DFT results

As measured, SiC (P63mc) has a volume of 10.34 Å³/atom (diffraction). At the PET-OMAD-S (machine-learned potential) level, 2H-silicon carbide (from an initial WZ structure) shows an atomic volume of 10.4 Å3/atom.